{"formula": "ZnPbAsSb", "sg": "#9", "xc": "PET-MAD-S 1.6 (machine-learned potential)", "volume [Å³/atom]": 29.6}
{"formula": "AgCuIn2Te4", "sg": "#82", "case": "at 1 GPa", "xc": "DFT-r2SCAN", "volume [Å³/atom]": 31.5}
{"formula": "TiSi2-type RuAl2", "xc": "MS1", "volume [Å³/atom]": 13.8}
{"formula": "Y3ScAs3S", "sg": "Amm2", "xc": "DFT-PBEsol", "volume [Å³/atom]": 22.1}
{"formula": "HfZrIn", "sg": "P4/nmm", "case": "-3.6% biaxial strain in the (110) plane", "xc": "DFT-PBEsol", "volume [Å³/atom]": 21.2}
{"formula": "Ra2ZnWO6", "sg": "#225", "xc": "PET-MAD-S 1.6 (machine-learned potential)", "volume [Å³/atom]": 14.3}
{"formula": "Co4Ni", "sg": "#71", "xc": "PET-OMat-S (machine-learned potential)", "volume [Å³/atom]": 10.8}
{"formula": "Nb7Au", "sg": "#123", "xc": "GFN1-xTB (tight binding)", "volume [Å³/atom]": 17.9}
{"formula": "ordered ZnS0.8Te0.2", "sg": "#82", "xc": "AM05", "volume [Å³/atom]": 20.9}
{"formula": "ScBiSe", "sg": "#139", "xc": "HSE12s", "volume [Å³/atom]": 24.7}
{"formula": "Mo3WN4", "sg": "P-6m2", "case": "-0.8% uniaxial strain along [11-20]", "xc": "DFT-HSE06", "volume [Å³/atom]": 9.9}
{"formula": "InAl3NAs3", "sg": "#156", "xc": "DFT-r2SCAN", "volume [Å³/atom]": 20.9}
{"formula": "CdZnHg2STe3", "sg": "Amm2", "case": "-0.8% biaxial strain in the (001) plane", "xc": "DFT-r2SCAN", "volume [Å³/atom]": 30.9}
{"formula": "CuAu-ordered Ga0.5Al0.5As", "case": "at 3 GPa", "xc": "PET-OMat-S (machine-learned potential)", "volume [Å³/atom]": 22.7}
{"formula": "Pt4GeSi", "sg": "P4/mmm", "xc": "DFT-r2SCAN", "volume [Å³/atom]": 16.1}
{"formula": "LaLuNb2O8", "sg": "#8", "xc": "MACE-MPA-0 (machine-learned potential)", "volume [Å³/atom]": 13.8}
{"formula": "Pb5HgS6", "sg": "#164", "xc": "SevenNet-l3i5 (machine-learned potential)", "volume [Å³/atom]": 26.1}
{"formula": "wurtzite MgS", "sg": "P63mc", "case": "started as wurtzite", "xc": "DFT-PBEsol", "volume [Å³/atom]": 22.5, "experiment": "MgS (Fm-3m): volume 17.61 Å³/atom (diffraction)"}
{"formula": "HfNbSi2CGe3", "sg": "#8", "xc": "MACE-MPA-0 (machine-learned potential)", "volume [Å³/atom]": 16.8}
{"formula": "SrLa2TiO6", "sg": "#148", "xc": "SevenNet-l3i5 (machine-learned potential)", "volume [Å³/atom]": 15.1}
{"formula": "rutile TaO2", "xc": "vdW-DF-cx", "volume [Å³/atom]": 11.7, "experiment": "TaO2 (I41/a): volume 11.31 Å³/atom (diffraction)"}
{"formula": "ZrW3S7Se", "sg": "#156", "xc": "optB88-vdW", "volume [Å³/atom]": 19.5}
{"formula": "HfFeGa5", "sg": "P4/mmm", "xc": "TM", "volume [Å³/atom]": 15.5}
{"formula": "Ba4TeSeH4", "sg": "#65", "xc": "DFT-r2SCAN", "volume [Å³/atom]": 25.8}
{"formula": "gamma-TiCu", "case": "+1.2% biaxial strain in the (100) plane", "xc": "r2SCAN+D3(BJ)-ATM", "volume [Å³/atom]": 14.1, "experiment": "unstrained TiCu (P4/nmm): volume 14.22 Å³/atom (diffraction)"}
{"formula": "In3GaN4", "sg": "I-42m", "case": "+2% biaxial strain in the (001) plane", "xc": "GFN1-xTB (tight binding)", "volume [Å³/atom]": 16.3}
{"formula": "Ag4C2S5O", "sg": "#1", "xc": "DFT-r2SCAN", "volume [Å³/atom]": 20.2}
{"formula": "NaNO2", "sg": "#44", "xc": "DFT (LDA)", "volume [Å³/atom]": 12.2, "experiment": "volume 13.83 Å³/atom (diffraction)"}
{"formula": "HfWMo2Te8", "sg": "#5", "xc": "DFT (LDA)", "volume [Å³/atom]": 24.9}
{"formula": "ZrNi6Si4", "sg": "P-6m2", "xc": "MACE-MPA-0 (machine-learned potential)", "volume [Å³/atom]": 12.3}
{"formula": "L12 VNi3", "sg": "Pm-3m", "xc": "r2SCAN+rVV10", "volume [Å³/atom]": 10.9, "experiment": "VNi3 (I4/mmm): volume 11.31 Å³/atom (diffraction)"}
{"formula": "MoRu2Ni", "sg": "P-6m2", "case": "at 4.5 GPa", "xc": "r2SCAN+rVV10", "volume [Å³/atom]": 13.1}